| compound | space group | lab value | method | volume [Å³ per atom] |
|---|---|---|---|---|
| monoclinic RbCa23Zr3TaO32 | Cm, no. 8 | - | r2SCAN0 | 14 |
| monoclinic Rh4GaGeAs2 | Pm, no. 6 | - | r2SCAN+rVV10 | 15 |
| K3Ba70(BO3)24P23 | P-3 | - | r2SCAN | 23 |
| orthorhombic ZnO | Pbca, no. 61 | ZnO (P63mc): volume = 11.80 Å³/atom (diffraction) | HSE06 | 13 |
| monoclinic Rb2BiInS4 | P2/c, no. 13 | - | r2SCAN+rVV10 | 27 |
| monoclinic V7Te10 | C2/m, no. 12 | - | r2SCAN+rVV10 | 24 |
| orthorhombic ZnWO4 | Cmcm, no. 63 | ZnWO4 (P2/c): volume = 11.07 Å³/atom (293 K, diffraction) | r2SCAN+U | 13 |
| IrTa7Nb7ReO40 | Cm | - | r2SCANh | 18 |
| Nb2WRe5N12 | Amm2 | - | PBEsol | 11 |
| cubic KBiO3 | Pn-3, no. 201 | - | r2SCAN+rVV10 | 17 |
| monoclinic BPH | Cm, no. 8 | - | HSEsol | 11 |
| Mn4SnBi3 | P63/mmc | - | r2SCAN+rVV10 | 23 |